RbYBiH (space group No. 160) was studied in HSE12s, where its computed smallest direct gap equals 2.257 eV. Within DFT (r2SCAN), Cd5ZnSe4Te2 (space group P3m1) is found to have a computed smallest direct gap of 0.424 eV. C3H5N3O4 (space group No. 9) (at p = 3 GPa) was studied in r2SCAN+D3(BJ), where its computed smallest direct gap equals 3.979 eV. Within DFT (r2SCAN), Ba2UCdO6 (space group No. 225) is found to have a computed smallest direct gap of 2.045 eV. Li2CdSiS2Se2 (space group No. 9) was studied in HSE12, where its computed smallest direct gap equals 3.397 eV. CaZnSSe (space group No. 160) was studied in HSE06@PBE, where its computed smallest direct gap equals 2.617 eV. Within sX-LDA, CdAs2 (space group No. 98) ((110) in-plane biaxial strain of +2%) is found to have a computed smallest direct gap of 1.065 eV and a 50th-percentile optical transition energy of 3.199 eV. Within MN12-SX, RbGaP (space group No. 12) is found to have a computed smallest direct gap of 1.238 eV. K2GeI4 (space group No. 139) was studied in evGW0@r2SCAN, where its computed smallest direct gap equals 1.522 eV. Within hybrid DFT (HSE06), a freestanding sheet of ordered PbSe0.5Te0.5 is found to have a computed smallest direct gap of 1.383 eV. Li5HCl4 (space group No. 139) (under uniaxial strain of +2% in the [110] direction) was studied in HSE03, where its computed smallest direct gap equals 5.563 eV. Within LAK, ordered Si0.5Ge0.1Sn0.4 (space group No. 160) is found to have a computed smallest direct gap of 0.244 eV. As2Se3 (space group No. 12) (uniaxially strained by +2% along [010], zero transverse strain) was studied in PBE0, where its computed smallest direct gap equals 1.596 eV. When unstrained As2Se3 (phase not stated) is measured, the smallest direct gap is 2.0 eV (single crystal, 300 K, optical absorption). Te (space group No. 148) (at p = 1.5 GPa) was studied in HSE06+D3, where its computed smallest direct gap equals 1.023 eV and its hole eff. mass (directional harmonic avg.) equals 0.173 m_e. In experiments on Te (P3121) at ambient pressure, the band gap is 0.34 eV (crystalline Te) and the hole mass is 0.19 m_e. Rb3NbTe4 (space group I-43m) was studied in DFT (r2SCAN), where its computed smallest direct gap equals 1.381 eV. Within hybrid DFT (HSE06), Au2HgGeS4 (space group No. 121) is found to have a computed smallest direct gap of 0.264 eV. RbScGaF7 (space group Amm2) (+1.2% uniaxial strain along [001]) was studied in hybrid DFT (HSE06), where its computed smallest direct gap equals 7.111 eV, its elastic strain energy equals 0.345 meV/atom and its stress along the uniaxial loading direction (positive for tension) equals 0.995 GPa. paraelectric LiNbO3 (space group R-3c) was studied in mBEEF, where its computed smallest direct gap equals 3.094 eV. In experiments on LiNbO3 (R3c), the smallest direct gap is 4.3 eV (single crystal, 298 K, direct transition). SrLa2SnO6 (space group No. 148) was studied in hybrid DFT (HSE06), where its computed smallest direct gap equals 5.891 eV, its polycrystalline shear modulus in the Voigt-Reuss-Hill approximation equals 51.16 GPa, its Young's modulus E in the Hill approximation equals 130.8 GPa, its C11 equals 210.6 GPa, its C12 equals 90.68 GPa and its C13 equals 39.26 GPa. YF3 (space group No. 194) was studied in AM05+U, where its computed smallest direct gap equals 7.611 eV. Within rev-vdW-DF2, CH7P7O4 (space group No. 7) is found to have a computed smallest direct gap of 1.393 eV. BiSeI (space group No. 11) was studied in HSE06+D3, where its computed smallest direct gap equals 2.203 eV and its 50th-percentile optical transition energy equals 4.532 eV. Experimentally, BiSeI (Pnma) has a smallest direct gap of 1.39 eV (film, room-temperature photoluminescence peak). Within hybrid DFT (HSE06), ordered Sc0.5Al0.25Ga0.25N (space group No. 6) is found to have a computed smallest direct gap of 3.835 eV. cubic CaF2 ((110) in-plane biaxial strain of -3%) was studied in DFT (r2SCAN), where its computed smallest direct gap equals 8.349 eV. As measured, unstrained CaF2 (Fm-3m) has a smallest direct gap of 12.1 eV (far-UV reflectance). Within hybrid DFT (HSE06), Ge4SPoTe2 (space group Fmm2) (+0.8% biaxial strain in the (001) plane) is found to have a computed smallest direct gap of 0.532 eV, an elastic strain energy of 0.862 meV/atom and an average in-plane stress (tensile positive) of 0.716 GPa. LaAgW2O8 (space group No. 82) (under uniaxial strain of +1% in the [110] direction) was studied in DFT (r2SCAN), where its computed smallest direct gap equals 3.246 eV. Within DD-PBE0, BaSr2AlO4F (space group No. 140) ((110) in-plane biaxial strain of -2.4%) is found to have a computed smallest direct gap of 7.438 eV. Sc4N2Te3 (space group No. 62) was studied in r2SCANh, where its computed smallest direct gap equals 1.894 eV. ordered InTe0.5Se0.25S0.25 (space group No. 160) was studied in HSE06+D3(BJ), where its computed smallest direct gap equals 0.854 eV, its polycrystalline shear modulus in the Voigt-Reuss-Hill approximation equals 18.08 GPa, its Young's modulus E in the Hill approximation equals 45.73 GPa, its C11 equals 69.44 GPa, its C12 equals 23.01 GPa and its C13 equals 18.39 GPa. Within hybrid DFT (HSE06), BaSn2Te3 (space group No. 164) (under uniaxial strain of -1.2% in the [0001] direction) is found to have a computed smallest direct gap of 0.956 eV, an elastic strain energy of 0.652 meV/atom and a stress along the uniaxial loading direction (positive for tension) of -0.472 GPa. TiSiO4 (space group No. 47) ((001) in-plane biaxial strain of -3%, no out-of-plane cell relaxation) was studied in DFT-LDA, where its computed smallest direct gap equals 1.190 eV. Within DFT (PBEsol), 8H-SiC ((11-20) in-plane biaxial strain of -1.6%) is found to have a computed smallest direct gap of 2.711 eV. Measurements on unstrained SiC (cubic, F-43m) find a smallest direct gap of 6.0 eV (300 K).